With BLYP, we obtain for Na2Ti3O7 (P21/m) an E_f of -2.91 eV per atom. In the lab, it shows a formation enthalpy of -3482 kJ/mol (298 K, Kubaschewski's thermochemical tables).